Computed values

Crystal  Symmetry  Case  Method  Remark  Result  measured
HfTiSi4 (hafnium titanium silicide)  F222  point defect Ta_Hf, 1-in-6 replacement  PBE  doubtful: it includes the strain energy of another functional's geometry  substitution energy E_sub 0.1 eV  -
Ga3AlAs4 (gallium aluminum arsenide)  P3m1  (11-20) surface plane, d_slab = 6.1 Å  CHGNet 0.3.0+D3(BJ) (machine-learned potential)  -  surface energy per unit area 0.5 J/m^2  -
Cd6SeS2Te3  P31m  -  PET-OMat-S (machine-learned potential)  -  incompressibility 41 GPa  -
Ge4Bi3SbTe10  Pm  -  PBE  doubtful: the k-points may have missed a band edge, or a crossing of bands  me* 0.22 m₀  -
ScInN2  Pmmn  (010) surface, 6.9 Å film  PBE  -  surface energy per unit area 0.9 J/m^2  -
MoSSe  P6_3mc  -  r²SCAN+rVV10  -  me* 0.53 m₀  -
hafnium titanate  -  slab model of the (100) surface, ~8 Å thick, outermost O replaced by Se  r2SCAN  -  E_vac − E_VBM 7.3 eV  -
LaYP2O8  I-4m2  Ge substituting for P (site 1 of 2), 25% Ge  r2SCAN  -  calculated largest gap near EF 5.586 eV; calculated highest occupied to lowest unoccupied eigenvalue gap 0.000 eV  -
InCu3O2  R-3m  (0001) surface, 6.5 Å film  PBE  -  electron affinity χ 3.7 eV  -
RhCoAl2  P4/mmm  -  r2SCAN  -  electronic DOS in a window of about ±0.2 eV centered on the Fermi energy 0.261 states/eV per atom; Fermi velocity averaged over the Fermi surface 4.954 10⁵ m/s; spin polarization around the Fermi energy 49.20 %; largest single-site spin moment (m_max) 0.607 μB  -
In2PAs  -  slab model of the (11-20) surface, ~10 Å thick ({110} of the parent cubic lattice)  PBEsol  -  a 6.773 Å; b 6.851 Å; average nearest-neighbor distance 2.688 Å; out-of-plane distance between the outermost atoms 7.723 Å  -
Ag2InAlSe4 (silver indium aluminum selenide)  I-4  (100) surface plane, d_slab = 12.0 Å  PBE+D3(BJ)  -  electron affinity χ 5.3 eV  -
NaBiO2 (sodium bismuth oxide)  C2/c  -  MACE-MPA-0 (machine-learned potential)  -  average volume per atom 16 A^3/atom  volume = 15.60 Å³/atom (diffraction)
RuAsN (100)  Pmn2_1  d_slab = 7.1 Å  r2SCAN  -  electron work function 4.4 eV  -
Sb4S3Se3  Pmc2_1  atomically thin sheet, 1L  PBE+D3(BJ)  -  average nearest-neighbor distance 2.572 Å; out-of-plane distance between the outermost atoms 6.781 Å; a 3.895 Å; b 9.332 Å  -
Al6P3Sb2As  C2  (100) surface, 12.3 Å film  PBEsol  -  E_vac − E_VBM 5.1 eV  -
HfGeSi4N8  Pm  -  PBEsol  -  average volume per atom 12 A^3/atom  -
Sb2O2BrI  P4mm  atomically thin sheet, 1L  HSE06  doubtful  E_vac − E_VBM 6.9 eV  -
Ti3NbC4 (titanium niobium carbide)  Pm-3m  -  PBEsol  -  Debye characteristic temperature from elastic data 893.1 K  -
Al4P2AsSb (11-20)  R3m  d_slab = 4.1 Å  HSE06  -  electron affinity χ 3.4 eV  -
AuCu2 intermetallic  P-3m1  (11-20) surface plane, d_slab = 7.0 Å  PBE  -  surface energy per unit area 1.1 J/m^2  -
InAl3 intermetallic  -  slab model of the (0001) surface, ~8 Å thick, outermost In replaced by Cd  RPBE  doubtful  electronic DOS in a window of about ±0.2 eV centered on the Fermi energy 0.558 states/eV per atom  -
elemental mercury  P6/mmm  neutral point defect V_Hg (14-fold site), 27-atom supercell  LDA  -  electronic DOS in a window of about ±0.4 eV centered on the Fermi energy 0.265 states/eV per atom  -
Bi6Te6Se2S  -  atomically thin sheet  PBE  doubtful: it includes the strain energy of another functional's geometry  E_mix (reference: Bi2Te2Se and Bi2Te2S sheets of the same type) 2.131 meV atom⁻¹  -